First-principles data

rhombohedral ordered ScGa₀.₅Al₀.₅O₃ [R3], on the lattice of Sc2InAlO6 by SevenNet-0 (machine-learned potential) -> B_0 111 GPa
rhombohedral NiCo [R3̄m] by DFT (PBEsol) -> density ρ 9.437 g/cm³, avg. NN distance r_NN 2.439 Å, a-axis length 2.439 Å, length of lattice vector c 12.05 Å, shortest Ni nearest-neighbor distance 2.439 Å
rhombohedral HfCaAs₂ [R3̄m], -0.5% biaxial strain in the (0001) plane by DFT (PBEsol) -> calculated electronic band gap 0.00 eV
tetragonal GaCd₂Ni₃ [P4/mmm] by MACE-MPA-0 (machine-learned potential) -> Hill-averaged shear modulus G_H 39.93 GPa, Hill-averaged Young's modulus 107.2 GPa, elastic modulus C11 140.1 GPa, elastic modulus C12 95.06 GPa, elastic modulus C13 104.3 GPa, elastic modulus C33 138.0 GPa
Bi₂SbAsSe₃Te₃, 2D sheet, +2% biaxial strain in its plane by r2SCAN+SOC (remark: doubtful) -> IP 5.67 eV
TaW6Mo [P2/m], -2% biaxial strain in the (001) plane by EAM (force field) -> mean atomic volume 15.7 A^3/atom
orthorhombic NiPdPtFe [Pmmm] by MACE-MPA-0 (machine-learned potential) -> mean atomic volume 13.7 A^3/atom
Cu6InSn [P4/mmm], on the lattice of Ag6InSn by revPBE (remark: doubtful) -> mean density of states in a window of roughly ±0.2 eV centred on E_F 0.413 states/eV per atom
hexagonal Ge₃Hf₃N₈ [P6̄], -3% biaxial strain in the (0001) plane by r2SCAN meta-GGA (remark: doubtful) -> elastic strain energy 21.91 meV/atom
NaFeSn3O8 [Cm] by PBE+U -> largest local magnetic moment (spin contribution) 4.300 μB
violarite (FeNi2S4) [Fd-3m] by DFT-LDA -> enthalpy of formation -0.62 eV per atom
rutile MgF₂, -3.6% biaxial strain in the (001) plane, other dimensions held by GW (G0W0@PBE) -> calculated smallest valence-to-conduction band gap at the same k-point 11.91 eV; vs experiment: unstrained MgF2 (P42/mnm): band gap 12.0 eV
orthorhombic Zr₃N₂O₃ [Cmc2₁] by HSE06@PBE -> calculated smallest valence-to-conduction band gap at the same k-point 4.358 eV
trigonal In₂Co₆Mn₃Sb [P3̄m1] by PET-OMat-S (machine-learned potential) (remark: without LO-TO splitting) -> highest optical phonon frequency at Γ 245 cm-1
Sr2SnNbO6 [P4/mmm] by WC -> mean atomic volume 13.7 A^3/atom
tetragonal Li₅PH₂ [P4/mmm] by PBE+D3(BJ) -> mean atomic volume 12.5 A^3/atom
spinel Ga₂CdO₄ [Fd3̄m] by PBE0@PBE -> calculated smallest valence-to-conduction band gap at the same k-point 3.801 eV; vs experiment: band gap 3.5 eV (powder, diffuse reflectance)
tetragonal CoFe₂Ni [I4/mmm] by MACE-MPA-0 (machine-learned potential) -> minimum optical phonon frequency ω_min at the Γ point (imaginary modes negative) 142.6 cm-1
Hf2Se3Te [P-3m1], P3m1 order with 12% unlike pairs by PBE+D3(BJ) -> mean atomic volume 25.2 A^3/atom
monoclinic CrMo₃N₄ [P2/m], +2% biaxial strain in the (001) plane by PET-OMat-S (machine-learned potential) -> mean atomic volume 9.9 A^3/atom
2H-WSe2 [P63/mmc] by PBE+D3(BJ) -> minimum optical phonon frequency ω_min at the Γ point (imaginary modes negative) 26.39 cm-1, mean electronic dielectric constant ε_∞ 13.06
LaSnScTiO6 [F-43m] by DFT (PBE) -> density ρ 5.732 g/cm³, avg. NN distance r_NN 2.139 Å, a-axis length 8.027 Å, average of the 6 shortest interatomic distances from the Sc site 2.064 Å
LuGa3 [Pm-3m] by rev-vdW-DF2 -> calculated electronic band gap 0.00 eV; vs experiment: band gap 0 eV (a metal, no gap)
orthorhombic ordered Sn₀.₂₅Ge₀.₇₅O₂ [Immm] by LAK -> directional harmonic mean hole mass ⟨1/m_h*⟩⁻¹ 1.366 m_0
trigonal Mo₃NbC₂N₂ [P3m1], +1.6% uniaxial strain along [11-20] by MACE-MPA-0 (machine-learned potential) -> mean atomic volume 10.6 A^3/atom
orthorhombic TiMoHfN₃ [Imm2] by vdW-DF-C09 -> mean atomic volume 10.3 A^3/atom
rhombohedral B₆P [R3̄m], +2% biaxial strain in the (10-10) plane by revPBE+D3(BJ) -> calculated smallest valence-to-conduction band gap at the same k-point 2.543 eV
cubic SnNiAg₂ [Fm3̄m], on the lattice of Cu2NiSn by DFT (PBEsol) -> mean density of states in a window of roughly ±0.2 eV centred on E_F 0.357 states/eV per atom, average Fermi velocity 8.987 10⁵ m/s, largest local magnetic moment (spin contribution) 0.000 μB
trigonal MoPdTe₄ [P3̄m1] by WC (remark: doubtful: it includes the strain energy of another functional's geometry) -> enthalpy of formation -0.09 eV per atom
WMo2AlN4 [Cm], +1.5% biaxial strain in the (001) plane by DFT (PBE) -> a-axis length 12.51 Å, unit cell dimension b 3.132 Å, length of lattice vector c 5.802 Å, density ρ 7.452 g/cm³, avg. NN distance r_NN 1.946 Å, minimum distance from Mo to its nearest neighbors 1.998 Å
orthorhombic V₂Cr₃Si₃ [Ibam] by DFT (PBE) -> mean atomic volume 12.3 A^3/atom
monoclinic Ga₇As₃Sb₄ [Cm], on the lattice of In7As3Sb4 by HSE06 hybrid DFT -> calculated electronic band gap 0.00 eV